First-principles data

Within PBEsol, AgAuCu<sub>4</sub> (space group C2/m) is found to have a volume of 13 A^3/atom.
Within PET-MAD-S 1.6 (machine-learned potential), MgCu<sub>2</sub>WN<sub>4</sub> (space group I-42m) is found to have a K<sub>0</sub> of 145 GPa.
Ni<sub>2</sub>CuAl<sub>3</sub> (space group P3m1) was studied in HSE06, where its N(E) within ~0.2 eV of E<sub>F</sub> equals 0.271 states/eV per atom.
CuAsN<sub>2</sub> (space group C2) was studied in rev-vdW-DF2, where its calculated energy band gap equals 0.0 eV.
V<sub>6</sub>MnCo (space group Cmmm) was studied in HSE06, where its volume equals 12 A^3/atom.
Within r2SCAN+D3(BJ), Hf<sub>2</sub>PtS<sub>2</sub>Se<sub>4</sub> (space group Cm) (ε_[001] = +2%, uniaxial) is found to have a strain energy of 0.480 meV atom⁻¹ and a uniaxial stress (+ tensile, − compressive) of 0.380 GPa.
ZrSeTe (space group Immm) (external pressure of 4.5 GPa) was studied in rVV10, where its N(E) within ~0.2 eV of E<sub>F</sub> equals 0.834 states/eV per atom.
Within MS2, Mg<sub>2</sub>RuH<sub>6</sub> (space group Fm-3m) (external pressure of 6 GPa) is found to have a volume of 7 A^3/atom.
NbMo (space group Pm-3m) was studied in r2SCAN, where its elastic stiffness c44 equals 56.17 GPa, its polycrystalline Poisson's ratio ν (Hill average) equals 0.344, its longitudinal sound velocity v<sub>l</sub> (polycrystalline) equals 5.914 km s⁻¹, its v<sub>t</sub> (polycrystal) equals 2.885 km s⁻¹ and its Debye temperature Θ<sub>D</sub> from the average sound velocity equals 377.7 K. In the lab, Nb0.5Mo0.5 (alloy, bcc, Im-3m) shows a Debye temperature of 380 K (calorimetric).
Within PBEsol, TaVAl<sub>6</sub> (space group P4/mmm) is found to have a N(E) within ~0.4 eV of E<sub>F</sub> of 0.244 states/eV per atom.
Sb<sub>3</sub>Se<sub>4</sub> (space group R-3m) was studied in LDA, where its enthalpy of formation equals -0.2 eV atom⁻¹.
Within PBEsol, CuAu-type NbIr (ε_[001] = +2%, uniaxial) (remark: doubtful) is found to have a strain energy of 5.597 meV atom⁻¹.
AgZnTe<sub>2</sub> (space group Fdd2) was studied in PBEsol, where its unit cell dimension a equals 8.750 Å, its lattice constant b equals 8.763 Å, its length of lattice vector c equals 12.03 Å, its ρ equals 6.172 g/cc and its average distance from each atom to its closest neighbor equals 2.634 Å.
Within r2SCAN, Mg<sub>6</sub>SeS<sub>2</sub>Te<sub>3</sub> (space group P31m) is found to have a volume of 28 A^3/atom.
AlRu<sub>2</sub>MoN<sub>4</sub> (space group P3m1) was studied in BLYP, where its N(E) within ~0.2 eV of E<sub>F</sub> equals 0.464 states/eV per atom.
Cd<sub>3</sub>Hg<sub>4</sub>S<sub>3</sub>Se<sub>4</sub> (space group R3m) was studied in LDA (remark: doubtful), where its N(E) within ~0.4 eV of E<sub>F</sub> equals 0.356 states/eV per atom.
MnFeCoNi (space group R3m) ((0001) in-plane biaxial strain of +4.5%, no out-of-plane cell relaxation) was studied in MEAM (force field), where its strain energy equals 51.54 meV atom⁻¹ and its mean in-plane stress σ<sub>∥</sub> (positive = tensile) equals 14.12 GPa.
β-lithium orthotantalate (ε_[001] = +1%, uniaxial) was studied in HSE06, where its unit cell dimension a equals 8.481 Å, its lattice constant b equals 8.463 Å, its length of lattice vector c equals 9.367 Å, its ρ equals 5.897 g/cc, its average distance from each atom to its closest neighbor equals 1.980 Å and its shortest O nearest-neighbour distance equals 1.880 Å. As measured, Li3TaO4 (C2/c) has a = 8.508, b = 8.516, c = 9.338 Å (diffraction, on the paper's own axes).
Within r2SCAN, Pt<sub>3</sub>AuSn<sub>8</sub> (space group R-3) is found to have a N(E) within ~0.4 eV of E<sub>F</sub> of 0.473 states/eV per atom.
AIS (AgInS<sub>2</sub>) (space group Ama2) was studied in optPBE-vdW (remark: doubtful: it includes the strain energy of another functional's geometry), where its total energy with respect to the Pmn21-ordered phase equals -23.18 meV atom⁻¹.
Within PET-OMat-S (machine-learned potential), Ta<sub>2</sub>Mn (space group I4/mmm) is found to have an elastic stiffness c44 of 96.17 GPa, a polycrystalline Poisson's ratio ν (Hill average) of 0.314, a longitudinal sound velocity v<sub>l</sub> (polycrystalline) of 4.804 km s⁻¹, a v<sub>t</sub> (polycrystal) of 2.501 km s⁻¹ and a Debye temperature Θ<sub>D</sub> from the average sound velocity of 332.4 K.
Within PET-OMat-S (machine-learned potential), In<sub>3</sub>AlNAs<sub>3</sub> (space group P3m1) ((0001) biaxial strain, ε = +1.2%) is found to have a strain energy of 2.580 meV atom⁻¹ and a mean in-plane stress σ<sub>∥</sub> (positive = tensile) of 1.381 GPa.
Within MS0, FeIn<sub>4</sub> (space group Im-3m) is found to have a volume of 22 A^3/atom.
BaMg<sub>2</sub>Ni<sub>3</sub> (space group P4/mmm) was studied in PBEsol (remark: without LO-TO splitting), where its highest phonon wavenumber at q = 0 (without LO–TO splitting) equals 317 cm⁻¹.
C<sub>3</sub>H<sub>5</sub>N<sub>5</sub> (space group P2<sub>1</sub>/c) was studied in r2SCAN+D3(BJ) (remark: doubtful), where its unit cell dimension a equals 7.156 Å and its length of lattice vector c equals 10.13 Å.
Within r2SCAN, half-Heusler TiNiPb is found to have a hole effective mass m<sub>h</sub>* harmonically averaged over directions of 0.764 m₀, a G<sub>H</sub> of 61.17 GPa, a modulus of elasticity (Hill average) of 157.7 GPa, an elastic stiffness c11 of 215.5 GPa and an elastic stiffness c12 of 79.40 GPa.
ZrCo<sub>6</sub>Pb<sub>4</sub>Si<sub>2</sub> (space group P-6m2) was studied in PBEsol, where its volume equals 15 A^3/atom.
Within BEEF-vdW, Cd2Al2SiGeO8F2 (space group C2) (-2.4% uniaxial strain along [010], other dimensions held) is found to have a calculated energy band gap of 3.1 eV.
Within BEEF-vdW, NbIr<sub>3</sub> (space group P6<sub>3</sub>/mmc) is found to have a volume of 15 A^3/atom. In the lab, NbIr3 (Pm-3m) shows a volume of 14.72 Å³/atom (diffraction).
Hf<sub>3</sub>Zr<sub>3</sub>N<sub>2</sub> (space group R32) (external pressure of 9 GPa) was studied in LAK, where its N(E) within ~0.2 eV of E<sub>F</sub> equals 0.649 states/eV per atom.
Within PBEsol, Sr3Zn4Si2 (space group C2/m) (at 6 GPa) is found to have a volume of 21 A^3/atom.
Within r2SCAN0, CaTi<sub>2</sub>O<sub>5</sub> (space group P-1) is found to have a calculated energy band gap of 5.5 eV.